DFT results

hafnium germanate (#141) / DFT-PBE / volume: 12.0 Å³ per atom [measured: HfGeO4 (I41/a): volume 10.34 Å³/atom (diffraction)]